Within PET-MAD-S 1.6 (machine-learned potential), fluorite TiO2 (Fm-3m) is found to have an atomic volume of 9.2 Å3/atom. Experimentally, TiO2 (P42/mnm) has a volume of 10.41 Å³/atom (diffraction).

Al3AsPSb (P3m1) was studied in PET-MAD-S 1.6 (machine-learned potential), where its E_f equals -0.48 eV atom⁻¹.

Ga4S2SeTe (P3m1) was studied in MACE-MPA-0+D3(BJ) (machine-learned potential), where its atomic volume equals 24.1 Å3/atom.

Within DFT-PBEsol, S7Sc2Ti2 (C2/m) is found to have a mean distance between the S site and its first-shell neighbors of 2.417 Å.